DFT results

At the PBEsol+DMFT level, Mo1 Se2 [P-6m2, #187] (external pressure of 1.5 GPa) shows a computed band gap Eg of 1.20 eV. Experimentally, Mo1 Se2 (P-6m2) has an optical gap of 1.54 eV (film, 1 layer, room-temperature photoluminescence).
At the HSE level, Ag1 Al5 Ni2 [Imm2, #44] shows a computed band gap Eg of 0.00 eV.
At the WC level, Ag3NO4 [P-43m] shows a computed band gap Eg of 0.00 eV.
At the HSE12 level, C8H18N2Te4 [C2/m] shows a computed band gap Eg of 1.53 eV.
At the GW (G0W0@r²SCAN) level, Ag7 F31 Zr6 [R-3, #148] ([11-20] axis strained uniaxially by -0.5%) shows a computed band gap Eg of 5.81 eV.
According to GFN1-xTB (tight binding), Ca1 O4 Ti2 [Cmcm, #63] (shear strain of +3% between the [100] and [001] directions) has a computed band gap Eg of 0.00 eV.
At the evGW0@PBEsol level, C2H8ClNOGe [P-1] (on the lattice of C2H8ClNOSi) shows a computed band gap Eg of 6.93 eV.
At the MS-B86bl level, Ag1 Cu1 Pd1 S4 [Imma, #74] shows a computed band gap Eg of 0.00 eV.
At the mBEEF level, Hf1 S1 Se1 [C2/m, #12] (external pressure of 6 GPa) shows a computed band gap Eg of 0.45 eV.
According to HSEsol+SOC, Bi2 Fe1 Nb6 [P-62m, #189] has a computed band gap Eg of 0.00 eV.
At the r²SCAN level, Ag2 Ba1 Mn1 Se4 [I222, #23] (lattice parameters set to BaAg2MnS4 values) shows a computed band gap Eg of 0.00 eV.
According to rev-vdW-DF2, AsSb2Te4 [R-3m] has a computed band gap Eg of 0.00 eV.
At the CAM-B3LYP level, Br1 Cl1 Cs6 O2 [Cmmm, #65] shows a computed band gap Eg of 4.67 eV.
At the LDA level, Al1 Ge2 O6 Ta1 [R-3, #148] shows a computed band gap Eg of 1.95 eV.
According to HSE06@PBE, Ca1 H4 K2 [I4/mmm, #139] has a computed band gap Eg of 4.65 eV.
According to evGW0@r²SCAN, Sn2HfF8 [C2/m] (+0.75% biaxial strain in the (001) plane) has a computed band gap Eg of 6.78 eV.